[PBEsol] C1 Ga1 Mn1 Ti1 [P-6m2]: E_f = -0.52 eV per atom
[vdW-DF-C09] Pd1 Pt1 Si2 [Pmc21]: E_f = -0.60 eV per atom
[PBEsol] Al1 Co1 Ga1 La1 [Cmc21]: E_f = -0.51 eV per atom
[MACE-MPA-0 (machine-learned potential)] Cd1 In6 Sr2 [P-3m1]: E_f = -0.32 eV per atom
[r²SCAN] ZrTiAs2Se2 [C2/c]: E_f = -1.12 eV per atom
[vdW-DF2] Se1 Te2 Zn3 [C2/c] (remark: doubtful: it includes the strain energy of another functional's geometry): E_f = -0.19 eV per atom
[PBEsol+D3(BJ)] Cu4 P3 Te4 [P-1] (remark: doubtful: it includes the strain energy of another functional's geometry): E_f = 0.07 eV per atom
[WC] Bi1 K1 Mg1 [P4/nmm]: E_f = -0.52 eV per atom
[PBEsol] Sn5Ge2Si3 [Imm2]: E_f = 0.11 eV per atom
[r²SCAN] Bi1 Te1 [F-43m]: E_f = 0.24 eV per atom; vs lab value: Bi1 Te1 (P-3m1): formation enthalpy -34 kJ/mol (298 K, EMF of concentration cells)
[SOGGA] S1 Se1 Sn1 [P2] (remark: doubtful: it includes the strain energy of another functional's geometry): E_f = -0.26 eV per atom
[r²SCAN] Mg4 Pb2 S1 Se5 [P3m1]: E_f = -1.13 eV per atom
[rev-vdW-DF2] Cl5 La2 N1 Na2 [I4/mmm]: E_f = -1.82 eV per atom
[PET-OMat-S (machine-learned potential)] As1 Ir1 S1 [Pmn21]: E_f = -0.53 eV per atom
[r²SCAN] CaLaGa4 [F-43m]: E_f = -0.55 eV per atom
[PET-OMAD-S (machine-learned potential)] InGaNAs [Pmm2]: E_f = -0.07 eV per atom
[RPA@r²SCAN] Mo1 Pt3 Si5 [P3m1]: E_f = -0.25 eV per atom
[rSCAN] Ca2 Sb2 Se1 Sr2 [I4/mmm]: E_f = -1.44 eV per atom
[HSE06+D3(BJ)] Au2TeBr6 [R-3]: E_f = -0.34 eV per atom
[r²SCAN] FePtCu2 [I-4m2]: E_f = -0.13 eV per atom
[MACE-MPA-0 (machine-learned potential)] Al4 O12 Sc1 Y3 [Pm]: E_f = -3.44 eV per atom
[HSE06] Ag1 Pd2 Zn1 [Fm-3m]: E_f = -0.44 eV per atom
[PBEsol] Cr7Pt [I4/mmm] (remark: doubtful): E_f = 0.06 eV per atom
[HSE06] Cu2 Ge1 Se3 [Cc] (remark: doubtful: it includes the strain energy of another functional's geometry): E_f = -0.35 eV per atom; vs lab value: formation enthalpy -170 kJ/mol (at 298 K, by electromotive force measurements)
[PBEsol] Na3BrI2 [Imm2]: E_f = -1.41 eV per atom
[PET-OMat-S (machine-learned potential)] TaSiC2 [P3m1]: E_f = 0.04 eV per atom
[r²SCAN+rVV10] Hf2SnGeO8 [Cmmm] (remark: doubtful: it includes the strain energy of another functional's geometry): E_f = -2.93 eV per atom
[r²SCAN] Au4 Ca1 Sn4 Sr1 [P4mm]: E_f = -0.55 eV per atom
[MACE-MPA-0 (machine-learned potential)] Bi1 Sb3 Zr2 [Fmm2]: E_f = -0.45 eV per atom
[HSE06] Al4 Rh3 [R-3m] (remark: doubtful: it includes the strain energy of another functional's geometry): E_f = -1.13 eV per atom
[PBEsol] Ag2 Ge1 Hg1 Se2 Te2 [P1]: E_f = -0.07 eV per atom
[RPA@r²SCAN] Al1 Pd3 [I4/mmm]: E_f = -0.62 eV per atom